With HSE06+D3(BJ), we obtain for C16H6S6 (C2/c) (at 6 GPa) a theoretical smallest direct gap of 2.026 eV and an orientationally averaged effective hole mass (harmonic average) of 0.793 m_e.

With LDA, we obtain for AuCu3-type Sn3U (remark: not the ground state; doubtful: a missing or small moment may come from starting with too little spin, or none) a net magnetic moment μ of 0.00 Bohr magnetons per atom.

Calculations on CuF2O3W (P21/m) (pressurized to 4 GPa) with PBEsol yield a net magnetic moment μ of 0.14 Bohr magnetons per atom.

Calculations on CSe2 (P42/mnm) with r2SCAN+rVV10 (remark: doubtful) yield an electron effective mass m* of 1.01 m_e.

Calculations on Cr4Mo2Ti (R-3m) with MACE-MPA-0 (machine-learned potential) yield a frequency of the lowest Γ-point optical mode (negative values denote imaginary frequencies) of 155.7 cm⁻¹.

With r2SCAN, we obtain for CdSnTi6 (Pmm2) (with the lattice vectors of Ti6InSn) an average nearest-neighbor distance ⟨dNN⟩ of 2.837 Å and an average Cd-site bond length (12 nearest neighbors) of 2.951 Å.

Calculations on Sc2Se2Te (Immm) (-0.5% biaxial strain in the (001) plane) with r2SCAN yield an orientationally averaged effective hole mass (harmonic average) of 0.252 m_e, a strain-induced change in total energy of 0.534 meV/atom and a mean in-plane stress σ∥ (positive = tensile) of -0.635 GPa.

With HSE06, we obtain for beta-MnO2 (P42/mnm) (+0.75% biaxial strain in the (001) plane) a V/N of 9.2 Å3/atom. When unstrained MnO2 (P42/mnm) is measured, the volume is 9.24 Å³/atom (diffraction).

Calculations on Ga2Y3N5 (C2/m) with LDA (remark: doubtful: it includes the strain energy of another functional's geometry) yield a heat of formation of -1.48 eV per atom.

With r2SCAN, we obtain for CaMn2Te4Tl2 (C2/m) a maximum atom-resolved spin moment of 4.264 μB.

With SCAN+rVV10, we obtain for C4H4Cl2HgN2O (P21/c) (pressurized to 3 GPa) (remark: doubtful) an orientationally averaged effective hole mass (harmonic average) of 6.873 m_e.

With PBEsol, we obtain for MoPd4 (I4/m) a V/N of 14.5 Å3/atom.